First-principles data

monoclinic AgInCl4 [C2/m] was studied in PET-OMAD-S+D3(BJ) (machine-learned potential), where its average volume per atom equals 23.3 Å3/atom. Within MACE-MPA-0 (machine-learned potential), trigonal Ag2CuSn [P3m1] (at 4 GPa) is found to have an average volume per atom of 18.0 Å3/atom. Within DFT (PBEsol), tetragonal In2BAlN4 [I-4] (+1% biaxial strain in the (001) plane) is found to have an average volume per atom of 11.2 Å3/atom. Within DFT (PBE), MgSn2O5 [Cmcm] is found to have an average volume per atom of 13.5 Å3/atom. Within r2SCAN+rVV10, trigonal GeBi3InTe7 [P3m1] is found to have an average volume per atom of 32.8 Å3/atom. Within PET-OMat-S (machine-learned potential), orthorhombic Ga2AlAs3 [Imm2] (+1.6% uniaxial strain along [010]) is found to have an average volume per atom of 23.9 Å3/atom. monoclinic InGa2N3 [Cm] (+2% biaxial strain in the (100) plane) was studied in PET-OMAD-S+D3(BJ) (machine-learned potential), where its average volume per atom equals 12.8 Å3/atom. VNbN2 [P3m1] (at 1.5 GPa) was studied in r2SCAN meta-GGA, where its average volume per atom equals 11.9 Å3/atom. Within PBEsol+D3(BJ), tetragonal BaBiO2Br [I4mm] is found to have an average volume per atom of 21.3 Å3/atom. Within DFT (PBE), tetragonal CaPd2As2 [I4/mmm] is found to have an average volume per atom of 19.5 Å3/atom. Within r2SCAN meta-GGA, rhombohedral ordered InGa0.5Al0.5O3 [R3] (at 2.5 GPa) is found to have an average volume per atom of 10.5 Å3/atom. Within DFT (PBEsol), tetragonal AlSr2VO6 [P4/mmm] is found to have an average volume per atom of 11.0 Å3/atom. Within DFT (PBEsol), rhombohedral PtNiCu2 [R3m] is found to have an average volume per atom of 12.2 Å3/atom. monoclinic ordered Zn3Ga0.5Al1.5O6 [Cm] was studied in DFT (PBE), where its average volume per atom equals 11.0 Å3/atom. Within DFT (PBE), BeZn3Hg3S7 [R3m] is found to have an average volume per atom of 22.5 Å3/atom. Within PET-OMat-S (machine-learned potential), tetragonal HfGeTi2O8 [P422] (at 10 GPa) is found to have an average volume per atom of 9.7 Å3/atom. Within MACE-MPA-0 (machine-learned potential), cubic Te [Pm-3m] (at 1.5 GPa) is found to have an average volume per atom of 31.5 Å3/atom. When Te (P3221) at ambient pressure is measured, the volume is 33.77 Å³/atom (diffraction). K2PbPBr [Cmmm] was studied in DFT (PBE), where its average volume per atom equals 36.9 Å3/atom. Ru4PtCu4Al3 [Cm] (-2% biaxial strain in the (001) plane) was studied in MACE-MPA-0 (machine-learned potential), where its average volume per atom equals 13.2 Å3/atom. Al3B5N8 [Cm] was studied in PET-MAD-S 1.6 (machine-learned potential), where its average volume per atom equals 11.4 Å3/atom. Within DFT-LDA, MgZn4S5 [R3m] is found to have an average volume per atom of 19.3 Å3/atom. antiperovskite Ca3NBi was studied in DFT (PBE), where its average volume per atom equals 23.8 Å3/atom. When it is measured, the volume is 23.36 Å³/atom (diffraction). Within PBE+D3(BJ), monoclinic Al2S3 [Cc] is found to have an average volume per atom of 20.7 Å3/atom. Within WC, OsTeSe [Pmn21] is found to have an average volume per atom of 20.5 Å3/atom. Within DFT (PBEsol), TiSi [Cmmm] (+2% uniaxial strain along [010]) is found to have an average volume per atom of 14.3 Å3/atom. Within SevenNet-l3i5 (machine-learned potential), proustite Ag3AsS3 (remark: doubtful: it relaxed to a cell whose proportions differ from the given one's by over 8%) is found to have an average volume per atom of 23.1 Å3/atom. Measurements on it find a volume of 20.83 Å³/atom (35 K, diffraction). trigonal In2CO [P3m1] was studied in SevenNet-0 (machine-learned potential), where its average volume per atom equals 16.9 Å3/atom. Within r2SCAN meta-GGA, trigonal Ca2Mg4PBi3 [P3m1] is found to have an average volume per atom of 27.8 Å3/atom. La2RuCuSb4 [P-4m2] (-1% biaxial strain in the (100) plane) was studied in DFT (PBE), where its average volume per atom equals 25.2 Å3/atom. Within DFT (PBE), cubic MnAu [Pm-3m] (remark: not the ground state) is found to have an average volume per atom of 16.6 Å3/atom. tetragonal TbTe2 [P4/nmm] (+0.75% biaxial strain in the (001) plane) was studied in SevenNet-0 (machine-learned potential), where its average volume per atom equals 29.6 Å3/atom. trigonal HfSi3C4 [P3m1] (at 10 GPa) was studied in DFT (PBE), where its average volume per atom equals 11.3 Å3/atom.